Q: What does HSE06+D3 give for PbIF (P4/nmm)?
A: The computed least direct gap is 2.48 eV, the density is 7.73 g/cm³ and the energy above competing phases is -18 meV/atom.

Experimentally, CuGaS2 (I-42d) has a band gap of 2.43 eV (chalcopyrite).
Task: estimate the HSE06 result for chalcopyrite copper thiogallate.
Answer: computed least direct gap 2.14 eV